Task: estimate the GGA-PBE result for InScS3 (space group P63/mmc).
Answer: cell volume per atom 23.5 Å³/atom

Q: What does optB88-vdW give for SnS (space group Imm2) (+1.2% biaxial strain in the (010) plane) (remark: doubtful)?
A: The cell volume per atom is 26.3 Å³/atom.
Measurements on unstrained SnS (Pnma) find a volume of 24.31 Å³/atom (diffraction).

Q: What does MACE-MPA-0 (machine-learned potential) give for ScIn2GaO6 (space group R3)?
A: The cell volume per atom is 12.0 Å³/atom.

Task: estimate the GGA-PBEsol result for HfCSi4N8 (space group Pm).
Answer: cell volume per atom 10.7 Å³/atom

Task: estimate the GFN1-xTB (tight binding) result for In5GaAlN7 (space group R3m) (under biaxial strain of -2.4% in the (0001) plane).
Answer: cell volume per atom 15.4 Å³/atom

Task: estimate the DFT-LDA result for TiWSi4 (space group F222).
Answer: cell volume per atom 13.4 Å³/atom

Q: What does GGA-PBEsol give for SrAuSi3 (space group I4mm) (+2.25% biaxial strain in the (001) plane)?
A: The cell volume per atom is 19.4 Å³/atom.

Task: estimate the GFN1-xTB (tight binding) result for Sn3SiGe4 (space group P-43m) (under biaxial strain of +2.4% in the (001) plane).
Answer: cell volume per atom 27.1 Å³/atom

Task: estimate the PBE+D3 result for cubic boron nitride.
Answer: cell volume per atom 5.9 Å³/atom
Experiment gives it a volume of 5.91 Å³/atom (diffraction).

Task: estimate the GGA-PBE result for HfZrN2 (space group P-6m2).
Answer: cell volume per atom 11.9 Å³/atom

Q: What does SevenNet-l3i5+D3(BJ) (machine-learned potential) give for Ga6Al2TeSe7 (space group P3m1) (under biaxial strain of +0.5% in the (10-10) plane)?
A: The cell volume per atom is 25.5 Å³/atom.

Q: What does rigid-ion Morse (force field) give for Al2GeSiO7 (space group Cm) (under biaxial strain of +0.5% in the (001) plane)?
A: The cell volume per atom is 10.4 Å³/atom.